Calculated properties

SevenNet-0 (machine-learned potential) gives nickel(II) oxide (space group Fm-3m, no. 225) (under biaxial strain of -0.8% in the (001) plane) (remark: not the ground state; without LO-TO splitting) a highest optical phonon frequency at Γ of 238 cm-1. Experiment gives NiO (Fm-3m) a highest zone-centre phonon of 399 cm⁻¹ (at room temperature, by infrared reflectivity, on a single crystal).

PET-MAD-S 1.6 (machine-learned potential) predicts that MgHfNbAg (space group P4mm, no. 99) (remark: without LO-TO splitting) has a highest optical phonon frequency at Γ of 236 cm-1.

SevenNet-l3i5 (machine-learned potential) predicts that PbSnZn2S4 (space group R3m, no. 160) (remark: doubtful: it relaxed to a cell whose proportions differ from the given one's by over 8%; without LO-TO splitting) has a highest optical phonon frequency at Γ of 283 cm-1.

DFT-PBEsol predicts that Mn4Co3Pd (space group P4/mmm, no. 123) (remark: without LO-TO splitting) has a highest optical phonon frequency at Γ of 317 cm-1.

DFT-PBEsol gives Ta8Ru3In (space group P4/mmm, no. 123) (remark: without LO-TO splitting) a highest optical phonon frequency at Γ of 206 cm-1.

SevenNet-0 (machine-learned potential) gives KLiNb2Se6 (space group R3, no. 146) (remark: without LO-TO splitting) a highest optical phonon frequency at Γ of 265 cm-1.

DFT-PBEsol gives CmCl3 (space group P63/m, no. 176) (sheared by +3.6% between the [11-20] and [1-100] axes) (remark: without LO-TO splitting) a highest optical phonon frequency at Γ of 261 cm-1.

DFT (r2SCAN) predicts that ZrCuAl (space group P-62m, no. 189) (remark: without LO-TO splitting) has a highest optical phonon frequency at Γ of 346 cm-1.

hybrid DFT (HSE06) gives Sc4NiAu2Ga (space group R-3m) (remark: without LO-TO splitting) a highest optical phonon frequency at Γ of 235 cm-1.

vdW-DF2 predicts that ZnIr2Ge (space group Fm-3m) (remark: without LO-TO splitting) has a highest optical phonon frequency at Γ of 175 cm-1.

MACE-MPA-0 (machine-learned potential) gives EuSrTi2O6 (space group I-42m) (remark: without LO-TO splitting) a highest optical phonon frequency at Γ of 753 cm-1.

r²SCAN+D3(BJ) gives Zr2N2BrI (space group Pmm2, no. 25) (remark: without LO-TO splitting) a highest optical phonon frequency at Γ of 648 cm-1.

hybrid DFT (HSE06) gives Sr5Cd (space group P4/mmm, no. 123) (remark: without LO-TO splitting) a highest optical phonon frequency at Γ of 103 cm-1.

SevenNet-0 (machine-learned potential) predicts that ZrFePb2O6 (space group Fm-3m, no. 225) (remark: without LO-TO splitting) has a highest optical phonon frequency at Γ of 651 cm-1.

PET-OMAD-S (machine-learned potential) predicts that CaMgPd2Si2 (space group P-3m1, no. 164) (remark: without LO-TO splitting) has a highest optical phonon frequency at Γ of 323 cm-1.

PET-OMat-S (machine-learned potential) predicts that SrSn5Te6 (space group C2/m, no. 12) (remark: without LO-TO splitting) has a highest optical phonon frequency at Γ of 121 cm-1.

DFT-PBEsol gives Na4Co3IrTe8 (space group R-3m, no. 166) (remark: without LO-TO splitting) a highest optical phonon frequency at Γ of 248 cm-1.

DFT-PBEsol gives Y2Si2S7 (space group C2/m, no. 12) (remark: without LO-TO splitting) a highest optical phonon frequency at Γ of 527 cm-1.

hybrid DFT (HSE06) gives AgCuCoSn (space group Pmmm) (+4.5% shear strain between [010] and [100]) (remark: without LO-TO splitting) a highest optical phonon frequency at Γ of 227 cm-1.

PET-OMAD-S (machine-learned potential) predicts that Pb3Zn4Se7 (space group Cm, no. 8) (remark: without LO-TO splitting) has a highest optical phonon frequency at Γ of 228 cm-1.

PET-OMAD-S+D3(BJ) (machine-learned potential) gives TiSnPt2S8 (space group C2/m, no. 12) (remark: without LO-TO splitting) a highest optical phonon frequency at Γ of 355 cm-1.

SevenNet-l3i5 (machine-learned potential) gives La4BiSe2S (space group Fmmm, no. 69) (remark: without LO-TO splitting) a highest optical phonon frequency at Γ of 208 cm-1.

MACE-MPA-0 (machine-learned potential) gives BaHfPd2Sb2 (space group P-3m1, no. 164) (remark: without LO-TO splitting) a highest optical phonon frequency at Γ of 148 cm-1.

rVV10 gives C7H9NO2S (space group P1, no. 1) (under 2 GPa pressure) (remark: doubtful: the cell isn't fully relaxed; without LO-TO splitting) a highest optical phonon frequency at Γ of 3399 cm-1.

rVV10 predicts that C8H12N4 (space group P-1, no. 2) (remark: without LO-TO splitting) has a highest optical phonon frequency at Γ of 3067 cm-1.

DFT-PBEsol predicts that Ba6Bi3Se2 (space group I4/mmm, no. 139) (remark: without LO-TO splitting) has a highest optical phonon frequency at Γ of 175 cm-1.

DFT-PBEsol gives BaSbO3 (space group C2/m, no. 12) (remark: without LO-TO splitting) a highest optical phonon frequency at Γ of 568 cm-1. Experiment gives BaSbO3 (breathing-distorted cubic perovskite, Fm-3m) a highest zone-centre phonon of 672 cm⁻¹ (powder, Raman scattering).

PET-OMat-S (machine-learned potential) gives CrRu5Si4 (space group P4/mmm, no. 123) (remark: not the ground state; without LO-TO splitting) a highest optical phonon frequency at Γ of 466 cm-1.

SevenNet-l3i5 (machine-learned potential) gives YLa2O4Cl (space group P4/mmm, no. 123) (remark: without LO-TO splitting) a highest optical phonon frequency at Γ of 529 cm-1.

DFT-PBEsol gives MgAgCl3 (space group P21/m, no. 11) (remark: without LO-TO splitting) a highest optical phonon frequency at Γ of 342 cm-1.

PET-OMat-S (machine-learned potential) gives Pt4AuNi5 (space group P4/mmm, no. 123) (remark: without LO-TO splitting) a highest optical phonon frequency at Γ of 233 cm-1.

PET-OMAD-S (machine-learned potential) predicts that BaNiSe3 (space group P63/mmc, no. 194) (remark: without LO-TO splitting) has a highest optical phonon frequency at Γ of 253 cm-1.